First-principles data

Q: What does WC give for ordered Mg0.75Cd0.25O (Cmmm, No. 65)?
A: The CBM effective mass is 0.28 m0.

Task: estimate the PBEsol result for ordered Sr0.5Ca0.5PbTe0.5Se1.5 (Pm, No. 6).
Answer: transverse sound velocity v_t of the polycrystalline aggregate 2.046 km/s and Debye temperature Θ_D from the average sound velocity 218.9 K

Task: estimate the r2SCAN+SOC result for ordered Mg2PtIn0.5Al0.5 (P-6m2, No. 187).
Answer: formation energy -0.65 eV per atom

Q: What does r2SCAN+D3(BJ) give for Sn6SiGe5 (Cm, No. 8)?
A: The volume is 28.0 Å^3/atom.

Task: estimate the PBEsol result for Nb5Mo3 intermetallic (P4/mmm, No. 123) (P = 3 GPa) (remark: without LO-TO splitting).
Answer: highest-frequency Γ mode without LO–TO splitting 261 cm^-1

Q: What does r2SCAN give for ordered Cs0.5Rb0.5CaAs0.5Sb0.5 (P4mm, No. 99)?
A: The volume is 39.3 Å^3/atom.

Task: estimate the r2SCAN result for ordered Mg0.5Cd0.25Hg0.25Te (I-4, No. 82).
Answer: ε(0) 10.8

Task: estimate the HISS result for the titanium tungsten molybdenum silicide TiW2MoSi8 (Cmmm, No. 65).
Answer: volume 13.3 Å^3/atom

Task: estimate the r2SCAN result for ordered CsCaAs0.5P0.5 (P4mm, No. 99).
Answer: CBM effective mass 0.55 m0

Task: estimate the WC result for V3Nb3Ir2 intermetallic (R32, No. 155).
Answer: average DOS within approximately ±0.2 eV of the Fermi level 0.748 states/eV per atom

Q: What does PBE0 give for Al2SiTe (I-42d)?
A: The volume is 26.3 Å^3/atom.

Task: estimate the r2SCAN result for GaBN2 (P-4m2, No. 115).
Answer: maximum zone-centre phonon frequency ω_max of the modelled cell 944.4 cm^-1

Task: estimate the r2SCAN result for the hafnium tantalum niobium carbide HfTa2NbC4 (Pmm2, No. 25).
Answer: density 12.36 g/cm3, average nearest-neighbor distance 2.235 Å, unit-cell edge length a 3.187 Å, cell parameter along the b axis 4.499 Å, lattice parameter c 6.385 Å and mean distance between the niobium site and the 6 closest atoms 2.267 Å

Q: What does r2SCAN give for TaRhNi intermetallic (P63/mmc, No. 194) (remark: doubtful)?
A: The average DOS within approximately ±0.2 eV of the Fermi level is 0.381 states/eV per atom.

Task: estimate the HSEsol result for the calcium vanadium nitride Ca2VN3 (C2/c, No. 15) (cell parameters taken from Ca2NbN3) (remark: without LO-TO splitting).
Answer: highest-frequency Γ mode without LO–TO splitting 786 cm^-1

Task: estimate the r2SCAN result for Pd3Cu5 intermetallic (Cmmm, No. 65) (+0.8% [001] uniaxial strain).
Answer: lowest zone-center optical phonon frequency (negative if imaginary) 69.76 cm^-1

Task: estimate the vdW-DF3-opt2 result for the calcium aluminum sulfide CaAl2S4 (R-3m, No. 166).
Answer: formation energy -1.49 eV per atom

Task: estimate the GFN1-xTB (tight binding) result for B8 AlAs (+2% strain along [0001], no Poisson relaxation) (remark: doubtful: it relaxed to a cell whose proportions differ from the given one's by over 8%; without LO-TO splitting).
Answer: highest-frequency Γ mode without LO–TO splitting 270 cm^-1
When unstrained AlAs (zinc blende, F-43m) is measured, the highest zone-centre phonon is 363 cm⁻¹ (Raman).

Task: estimate the r2SCAN result for AcAgOS (P4/nmm, No. 129).
Answer: lowest zone-center optical phonon frequency (negative if imaginary) 36.79 cm^-1

Q: What does PBEsol give for the scandium yttrium gallium nitride ScY2Ga2N5 (R3m, No. 160) (remark: doubtful)?
A: The harmonic mean of the directional hole effective masses is 4.578 m0.

Task: estimate the PBEsol result for RbSiH3 (P21/m).
Answer: volume 16.9 Å^3/atom

Task: estimate the r2SCAN-L result for InAsO2 (R-3m, No. 166) (cell parameters taken from InScO2).
Answer: average DOS within approximately ±0.2 eV of the Fermi level 0.176 states/eV per atom and Fermi-surface average of v_F 9.084 10⁵ m/s

Task: estimate the HSE06 result for ordered Zr0.5Hf0.5SeTe (P2/m, No. 10) (remark: doubtful: it includes the strain energy of another functional's geometry).
Answer: formation energy -1.27 eV per atom

Task: estimate the HSEsol result for zinc blende CdSe (F-43m, No. 216) ((110)-plane biaxial strain: +2.4%).
Answer: calculated minimum vertical band gap 1.136 eV
In the lab, unstrained CdSe (zincblende, F-43m) shows a band gap of 1.7 eV (300 K).

Q: What does r2SCAN give for the cesium lithium zinc fluoride CsLiZnF6 (P312, No. 149) (applied [11-20]–[1-100] shear of +4.5%)?
A: The average nearest-neighbor distance is 2.005 Å and the largest Zn–ligand distance in the first coordination shell is 1.906 Å.

Q: What does TASK give for the cesium actinium selenide CsAcSe2 (P63/mmc, No. 194) ((11-20)-plane biaxial strain: +0.8%)?
A: The calculated E_gap is 4.05 eV.

Task: estimate the PBEsol result for ordered Mg0.25Zn0.75Se (P-4m2, No. 115) (cell parameters taken from MgZn3S4) (remark: without LO-TO splitting).
Answer: highest-frequency Γ mode without LO–TO splitting 396 cm^-1

Task: estimate the r2SCAN result for La2NbAsO8 (I-4m2, No. 119) ((100)-plane biaxial strain: +2%).
Answer: lowest zone-center optical phonon frequency (negative if imaginary) 96.82 cm^-1, mean high-frequency relative permittivity 3.551 and n_∞ (orientational average) 1.884

Task: estimate the PET-MAD-S 1.6 (machine-learned potential) result for the rubidium sodium zinc fluoride RbNaZnF6 (P312, No. 149).
Answer: lowest zone-center optical phonon frequency (negative if imaginary) 55.30 cm^-1

Q: What does RPA@r2SCAN give for Rh2Ni2Mg3In intermetallic (Fmmm, No. 69)?
A: The formation energy is -0.38 eV per atom.

Task: estimate the optB88-vdW result for 1T-NbTe2.
Answer: lowest zone-center optical phonon frequency (negative if imaginary) 103.5 cm^-1

Task: estimate the AM05 result for CsAlSe3 (Cc) (+0.8% biaxial strain in the (001) plane).
Answer: volume 34.5 Å^3/atom